r²SCAN+rVV10 gives Sr$_2$Zn$_2$SnN$_4$ in R$\bar{3}$m a magnetic moment of 0.00 μB per atom.
r²SCAN+U gives VOF$_2$ in I4$_1$ a ΔH$_f$ of -2.75 eV per atom.
vdW-DF-cx gives HgF2 in P4/nmm a ΔH$_f$ of -1.40 eV per atom. Measurements on HgF2 (Fm-3m) find a formation enthalpy of -405 kJ/mol (298 K).
r²SCAN+U predicts that monoclinic lithium cobalt arsenate in C2 (remark: the magnetic order is undecided) has a largest atom-resolved magnetic moment of 2.60 μB, a magnetic polarization J of 0.13 T and an energy of the lowest non-ferromagnetic order relative to the ferromagnetic state of -1 meV per magnetic atom.
r²SCAN+U predicts that Rb$_2$LiFeF$_6$ in P$\bar{3}$m1 has a magnetic moment of 0.00 μB per atom.
r2SCAN predicts that ordered CsGe$_{0.5}$Si$_{0.5}$ in C2/c has a D$_{calc}$ of 3.77 g/cc, a ΔE vs. competing phases of 15 meV/atom and a cohesive energy E$_c$ of 2.71 eV per atom.
LDA predicts that U$_2$MoB$_6$ in Pbam (compare: elements) has a V$_{LDA}$ of 10.34 Å^3/atom, an energy of formation ΔE$_f$ (DFT-LDA) of -0.542 eV per atom and a LDA max. site moment of 0.00 μB.
PBE gives Ra$_3$Dy$_4$O$_9$ in R32 (gap: HSE06, wavelength: 589, thickness: 500) (remark: 4f levels left out) a calculated Kane energy E$_P$ of the lowest direct interband transition of 1.07 eV.
PBEsol gives SmZnSb$_2$ in P4/nmm a ΔE(f → empty bands) in the Hubbard-I limit of 6.2 eV.
r2SCAN predicts that PtIn in P6/mmm has a D$_{calc}$ of 12.54 g/cc, a ΔE vs. competing phases of 20 meV/atom, a cohesive energy E$_c$ of 4.65 eV per atom and a N(E$_F$) of 0.24 per eV per atom.
r²SCAN+D4 predicts that 2H-MoTe$_2$ in P6$_3$/mmc has an average volume per atom of 28.4 Å^3/atom. When MoTe2 (P63/mmc) is measured, the volume is 24.96 Å³/atom (diffraction).
r2SCAN predicts that Ni$_2$Sn$_3$As$_3$ in R$\bar{3}$ has a D$_{calc}$ of 6.99 g/cc, a cohesive energy E$_c$ of 3.61 eV per atom and a N(E$_F$) of 0.32 per eV per atom.
r²SCAN+rVV10 gives BaTa$_2$WSe$_6$ in P6$_3$22 a bulk modulus of 61 GPa.
r2SCAN gives BaNiSi$_3$ in I4mm a D$_{calc}$ of 5.03 g/cc, a ΔE vs. competing phases of 100 meV/atom, a cohesive energy E$_c$ of 4.50 eV per atom and a N(E$_F$) of 0.36 per eV per atom.
r2SCAN predicts that Ba$_3$YRu$_2$O$_9$ in P6$_3$/mmc has a largest atom-resolved magnetic moment of 1.36 μB, a magnetic polarization J of 0.00 T and an energy of the lowest non-ferromagnetic order relative to the ferromagnetic state of -18 meV per magnetic atom.
r²SCAN+rVV10 predicts that NaHfON in P2$_1$/m has an average volume per atom of 12.4 Å^3/atom.
HSE06 gives Be$_2$SiO$_4$ in Cmmm a calculated direct band gap of 9.52 eV. Measurements on Be2SiO4 (R-3) find a band gap of 8.5 eV (single crystal, 300 K, estimate from VUV reflection and luminescence excitation spectra).
r²SCAN+rVV10 predicts that Li$_{13}$N$_3$S$_2$ in Amm2 has a D$_{calc}$ of 1.69 g/cc, a ΔE vs. competing phases of 49 meV/atom and a cohesive energy E$_c$ of 3.07 eV per atom.
DD-r²SCANH with spin-orbit coupling gives RbMgCuC$_4$ in I$\bar{4}$m2 a DD-r2SCANH minimum direct gap minus fundamental gap of 0.06 eV.
r2SCAN predicts that HfTa$_2$B$_6$ in P6/mmm has a magnetic moment of 0.00 μB per atom.
r2SCAN gives UIr2AlSi in P4/nmm a ΔH$_f$ of -0.93 eV per atom.
r²SCAN with independent particles and HSE06's gap, at 589 nm gives Mg$_2$CoH$_5$ in I4mm (gap: HSE06, wavelength: 589, thickness: 500) a refractive index at 589 nm (for photon energies below the direct gap) of 2.67 and a refractive-index anisotropy Δn at 589 nm (when below the direct energy gap) of 0.494.
PBE predicts that HfTaMo$_2$ in Fm$\bar{3}$m has a magnetic moment of 0.00 μB per atom.
r²SCAN+U predicts that CdNiTc$_2$O$_6$ in Pc has a largest atom-resolved magnetic moment of 1.66 μB, a magnetic polarization J of 0.00 T and an energy of the lowest non-ferromagnetic order relative to the ferromagnetic state of -136 meV per magnetic atom.
r2SCAN gives Ba(N$_3$)$_2$ in P2$_1$/m an average volume per atom of 16.2 Å^3/atom.
r2SCAN gives Rb$_2$MgHfO$_4$ in P2/c an average volume per atom of 14.6 Å^3/atom.
PBE gives CaWN$_2$ in P6$_3$/mmc a magnetic moment of 0.00 μB per atom.
r2SCAN gives Ni$_2$As in P$\bar{6}$2m a ΔH$_f$ of -0.21 eV per atom.
r2SCAN gives Zn$_7$Ga$_{11}$Sn$_7$P$_{25}$ in P1 an average volume per atom of 21.5 Å^3/atom.
r2SCAN gives RbCo$_4$O$_8$ in P6$_3$/mmc (remark: the magnetic order is undecided) a magnetic moment of 0.08 μB per atom.
r2SCAN predicts that MnCo$_4$P in P4/nmm has a ΔH$_f$ of -0.18 eV per atom.
r²SCAN+rVV10 gives MnPtSe3 in C2/m a largest atom-resolved magnetic moment of 4.18 μB, a magnetic polarization J of 0.00 T and an energy of the lowest non-ferromagnetic order relative to the ferromagnetic state of -76.5 meV per magnetic atom.